| Crystal | Space group | Case | measured | Functional | Remark | Result |
|---|---|---|---|---|---|---|
| tetragonal Pd2Si | No. 139 | - | Pd2Si (P-62m): formation enthalpy -240 kJ/mol (298 K) | r2SCAN meta-GGA | - | formation energy -0.5 eV per atom |
| orthorhombic CdZnSnO4 | No. 74 | - | - | PET-OMat-S (machine-learned potential) | without LO-TO splitting | highest zone-center phonon frequency 559 cm⁻¹ |
| cubic NaYOsH6 | No. 216 | - | - | PBEsol+D3(BJ) | without LO-TO splitting | highest zone-center phonon frequency 1967 cm⁻¹ |
| chalcopyrite AgTlSe2 | No. 122 | - | - | DFT (PBEsol) | - | lowest optical phonon at the zone centre (negative if imaginary) 26.97 cm⁻¹ |
| NaLiCa2SbP | Pm | - | - | DFT (PBEsol) | - | formation energy -0.8 eV per atom |
| tetragonal Nb2OsNiSn2 | No. 122 | - | - | r²SCAN+rVV10 | - | mean electron effective mass 0.74 electron masses |
| TiNbGe | I4/mmm | - | - | DFT-LDA | doubtful: it includes the strain energy of another functional's geometry | formation energy -0.6 eV per atom |
| rhombohedral ZrNb2N3 | No. 155 | - | - | r2SCAN meta-GGA | - | density of states within about 0.4 eV of the Fermi level 0.330 states/eV per atom |
| trigonal ordered Hf0.8Ti0.2S1.2Se0.8 | No. 156 | - | - | GLLB-SC | - | calculated band gap 0.8 eV |
| tetragonal Ir3PtGe4 | No. 123 | - | - | DFT (PBEsol) | - | formation energy 0.0 eV per atom |
| monoclinic InGa2PAs2 | No. 8 | - | - | r2SCAN meta-GGA | - | calculated band gap 0.8 eV |
| CaO | - | biaxial ε_∥ = -3%, (111) plane | unstrained CaO (Fm-3m): volume 13.97 Å³/atom (293 K, diffraction) | r2SCAN meta-GGA | - | volume 13 Å³ per atom |
| MoW3O12 | P1 | - | - | DFT (PBEsol) | - | mean distance from Mo to its 6 nearest neighbours 1.924 Å |
| tetragonal ordered CdS0.5Se0.25Te0.25 | No. 121 | - | - | r2SCAN meta-GGA | - | volume 29 Å³ per atom |
| orthorhombic ordered InP0.2As0.6Sb0.2 | No. 44 | - | - | PET-OMAD-S (machine-learned potential) | - | lowest optical phonon at the zone centre (negative if imaginary) 36.27 cm⁻¹ |
| tetragonal TiNbZn2 | No. 123 | uniaxially strained by -1% along [100] | - | r2SCAN meta-GGA | - | lattice constant c 3.920 Å; density 7.309 g/cm³; mean distance to the nearest neighbour 2.779 Å; shortest distance from Ti to its first shell of neighbours 2.779 Å; longest distance from Ti to its first shell of neighbours 2.805 Å; mean transverse strain 0.355 % |
| orthorhombic BaMgSe2 | No. 59 | - | - | PET-MAD-S 1.6 (machine-learned potential) | - | bulk modulus 43 GPa |
| orthorhombic ScNbO4 | No. 36 | - | - | DFT (PBEsol) | - | lowest optical phonon at the zone centre (negative if imaginary) 15.72 cm⁻¹; mean electronic relative permittivity 5.254; long-wavelength refractive index (mean over directions) 2.292 |
| hexagonal MoP | - | biaxial ε_∥ = +1.5%, (11-20) plane | unstrained MoP (P-6m2): volume 14.35 Å³/atom (diffraction) | HSE03 | - | volume 14 Å³ per atom |
| orthorhombic MgGa2SnN4 | No. 25 | - | - | PET-MAD-S 1.6 (machine-learned potential) | - | lowest optical phonon at the zone centre (negative if imaginary) 134.2 cm⁻¹ |
| hexagonal AgCu2Sn2 | No. 187 | - | - | DFT (PBEsol) | - | density of states within about 0.2 eV of the Fermi level 0.363 states/eV per atom |
| orthorhombic RhAsO4 | No. 65 | - | - | PBEsol+DMFT | - | largest lasting moment of a d shell in the paramagnet 0.000 μB; largest instantaneous moment of a d shell 1.021 μB |
| trigonal ordered KSe0.75S0.25 | No. 156 | - | - | DD-RSH-CAM | - | calculated band gap 3.3 eV |
| orthorhombic ordered HgS0.5Se0.5 | No. 26 | - | - | r2SCAN meta-GGA | without LO-TO splitting | highest zone-center phonon frequency 256 cm⁻¹ |